crystal & space group & system & method & remark & result & measured \\
\hline
Ba$_2$CdB$_2$O$_6$ & C2/m & - & DFT-HSE06 & - & calculated band gap 5.19 eV & - \\
RhMg$_3$ & P$\bar{1}$ & - & DFT-PBEsol & - & density 4.10 g/cm³; states at Fermi level 0.46 per eV per atom & - \\
Zr$_5$Hf & Pmmm & - & DFT-r2SCAN & - & volume 22.9 Å³ per atom & - \\
Al$_3$CrO$_7$H$_2$ & Cc & - & r2SCAN+U & the magnetic order is undecided & net moment 0.23 μB per atom & - \\
VCrB4 & P6/mmm & - & DFT-r2SCAN & - & net moment 0.00 μB per atom & - \\
LiHF2 & R-3m & - & DFT-HSE06 & - & calculated least direct gap 10.72 eV & - \\
BaMgTaN3 & I4mm & - & DFT-HSE06 & - & calculated band gap 1.80 eV & - \\
PdTl$_2$I$_2$Br$_4$ & I4/mmm & - & r2SCAN+rVV10 & - & net moment 0.00 μB per atom & - \\
AlVB$_2$O$_6$ & R$\bar{3}$ & - & DFT-PBE & - & energy of formation -2.48 eV per atom & - \\
CsBrCl$_2$ (cesium bromodichloride) & Pa$\bar{3}$ & - & DFT-HSE06 & - & calculated least direct gap 4.03 eV & - \\
TiRhNaO$_4$ & Pmc2$_1$ & - & a learned potential, on a structure that the potential relaxed and DFT didn't & - & volume by a learned potential, on a structure that it relaxed and DFT didn't 10.78 Å³ per atom; formation energy by a learned potential, on a structure that it relaxed and DFT didn't -2.097 eV per atom; energy above rivals by a learned potential, on a structure that it relaxed and DFT didn't 80 meV per atom & - \\
Tl5Se2I & I4/mcm & - & DFT-r2SCAN & - & electronic permittivity by r2SCAN 11.18 & - \\
ordered KNiBr$_{1.5}$Cl$_{1.5}$ & P6$_3$/mmc & - & r2SCAN+rVV10 & - & calculated band gap 2.11 eV & - \\
Cs2BiCuBr6 & Fm-3m & - & DFT-r2SCAN & - & density 5.00 g/cm³; energy above competing phases 19 meV/atom; cohesive energy 2.82 eV/atom & - \\
Fe$_7$Na$_4$O$_{12}$ & C2 & - & DFT-r2SCAN & - & density 4.59 g/cm³; energy above competing phases 87 meV/atom; cohesive energy 4.75 eV/atom & - \\
ordered Rb$_{0.75}$K$_{1.25}$Be$_2$O$_3$ & Pm & compare: mixture & DFT-PBEsol & - & volume in PBEsol 14.80 Å³ per atom; formation energy in PBEsol -2.139 eV per atom & - \\
SnBaN$_2$ & R$\bar{3}$m & - & DFT-r2SCAN & - & net moment 0.00 μB per atom & - \\
Li7N2Cl & Cm & - & r2SCANh & - & calculated least direct gap 2.96 eV; density 1.49 g/cm³; energy above competing phases 64 meV/atom & - \\
CuZr$_2$ & P6$_2$22 & - & DFT-r2SCAN & - & energy of formation -0.11 eV per atom & CuZr2 (I4/mmm): formation enthalpy -32.85 kJ/mol, or -0.1135 eV/atom (high-temperature calorimetry) \\
Co$_2$O$_3$ (dicobalt trioxide) & R$\bar{3}$ & - & r2SCAN+U & - & density 6.00 g/cm³ & Co2O3 (phase not stated): density 5.18 g/cm³ (288 to 298 K) \\
Li2Mn2OSe2 & I4/mmm & - & r2SCAN+rVV10 & - & largest altermagnetic splitting 1.37 eV; mean altermagnetic splitting 0.551 eV; lead of the best altermagnetic order over the best other 0.8 meV per magnetic atom & - \\
fluorite-type NbH2 & Fm-3m & - & linear response in r2SCAN & - & electron-phonon coupling λ in r2SCAN 0.45 & - \\
RuCr$_3$Li$_2$O$_8$ & R3m & - & DFT-r2SCAN & - & density 4.76 g/cm³; energy above competing phases 1 meV/atom; cohesive energy 5.16 eV/atom & - \\
Pb$_6$Te$_5$I$_2$ & C2/m & - & DFT-HSE06 & - & calculated band gap 1.37 eV & - \\